Simulation summary

- barium lanthanum oxide (Ba2La2O5) (#123): DFT-HSE06 calculated band gap 3.29 eV
- Mo3Ru4Ti (I4/mmm): DFT-PBEsol calculated band gap 0.00 eV
- Ta8NbV5 (Pm): DFT-PBEsol calculated band gap 0.00 eV
- La4GeAsSe2 (#74), Imma order with 62% unlike pairs: MS-PBEl calculated band gap 0.00 eV
- Ta2Sn3S6Se4 (P3m1): OFR2 calculated band gap 0.00 eV
- Ti4AlC2S (#187): DFT (LDA) calculated band gap 0.00 eV
- copper tin telluride (Cu2SnTe3) (#44), +0.5% biaxial strain in the (010) plane: TM calculated band gap 0.00 eV
- MgV2S4 (Fd-3m), spins up-up-down-down: DFT-r2SCAN calculated band gap 0.00 eV
- Cd2Mn2SSe3 (#1), +1.2% uniaxial strain along [001]: CAM-B3LYP calculated band gap 4.94 eV
- NaScAs2O7 (#5), +1% biaxial strain in the (001) plane: PBE0-1/3 calculated band gap 7.38 eV
- MnCo2Ga3 (P4/mmm): DFT-HSE06 calculated band gap 0.00 eV
- lead mercury sulfide (Pb3Hg5S8) (#156): DFT-PBEsol calculated band gap 0.16 eV
- Ga7N2P5 (#119), +2.25% uniaxial strain along [001], other dimensions held: DFT-HSE06 calculated band gap 1.09 eV
- C25H23NO (#5): PBEsol+D3(BJ) calculated band gap 1.89 eV
- Ba2LaTaO6 (P21/c): DFT-HSE06 calculated band gap 5.10 eV
- Fe3Co2 (I4/mmm): WC calculated band gap 0.00 eV
- calcium iron carbide (CaFe2C2) (#139), at 6 GPa: MS2 calculated band gap 0.00 eV
- BaBiBS4 (#12): DFT-r2SCAN calculated band gap 2.33 eV [experiment: band gap 2.34 eV (experimental value quoted from Geng et al.)]
- Ti8Fe2InGa5 intermetallic (#139): DFT-r2SCAN calculated band gap 0.00 eV
- Pt2GeSi2 (#194), on the lattice of Pt2SnSi2: DFT-PBEsol calculated band gap 0.00 eV
- Cu4CoSi2S7 (C2): mBJ (remark: not the ground state) calculated band gap 1.02 eV
- hafnium nickel germanide (HfNi6Ge6) (#191): DFT-HSE06 calculated band gap 0.00 eV
- θ-Al2O3 (#12): DFT-PBEsol calculated band gap 4.54 eV [experiment: band gap 7.4 eV (θ)]
- C4H10N4O2 (#14): HSE06+D3 calculated band gap 5.82 eV